Calculated properties

According to HSE06 hybrid DFT, Sc3SbIn2F14 in Imm2 (at 5 GPa) has a theoretical band-gap energy of 4.8 eV. According to HSE06+D3, S in C2/c (pressure: 1.5 GPa) has an atomic volume of 23 A^3/atom. Experimentally, S (C2/c) at ambient pressure has a volume of 25.31 Å³/atom (163 K, diffraction). According to PBEsol+DMFT, A15 Cr3Ge (ε_[111] = -1%, uniaxial) has a maximum dynamically screened moment of a d shell in the paramagnetic state of 0.170 μB, a largest instantaneous d-shell moment m_inst of 1.953 μB and a ratio of the quasiparticle effective mass to the band mass of 1.281. At the DFT (PBEsol) level, NiCoP in P4/nmm (remark: doubtful: the average over energy may be far from the value at the Fermi level itself, and can even change the other way) shows a density of states N(E) averaged over approximately EF ± 0.2 eV of 0.210 states/eV per atom. At the r2SCAN meta-GGA level, TiZnCu2S2Se2 in C2 shows an E − E(Fmm2 ordering) of -0.576 meV atom⁻¹. According to PET-OMat-S (machine-learned potential), NiTiC2 in P4/nmm has a formation energy from the elements of -0.2 eV atom⁻¹. At the HSE06 hybrid DFT level, zinc-blende MnN in F-43m (remark: doubtful) shows a theoretical band-gap energy of 0.5 eV. At the r2SCAN meta-GGA level, Ru4SiGe in Pmc21 shows a density of states N(E) averaged over approximately EF ± 0.4 eV of 0.790 states/eV per atom, a modulus of rigidity (Hill average) of 102.3 GPa, a VRH Young's modulus of 271.9 GPa, a Voigt-Reuss-Hill Poisson ratio ν_VRH of 0.329, a longitudinal wave velocity of the polycrystalline aggregate of 6.196 km s⁻¹ and a transverse elastic wave velocity in the polycrystal of 3.128 km s⁻¹. According to DFT (PBEsol), CdMg2S2Te in Cmc21 (ε_biax = +3% in the (001) plane) has a theoretical band-gap energy of 1.9 eV. At the PET-MAD-S 1.6 (machine-learned potential) level, Mo3Ta2V2 in C2/m shows a modulus of rigidity (Hill average) of 75.56 GPa, a VRH Young's modulus of 199.0 GPa, a Voigt-Reuss-Hill Poisson ratio ν_VRH of 0.317, a longitudinal wave velocity of the polycrystalline aggregate of 4.989 km s⁻¹, a transverse elastic wave velocity in the polycrystal of 2.585 km s⁻¹ and an elastic Debye temperature θD of 343.5 K. At the MS-PBEl level, Nb7Ge in Pm-3 shows a theoretical band-gap energy of 0.0 eV. At the mBEEF level, F in I-43m shows an electron effective mass m* of 1.94 m_0.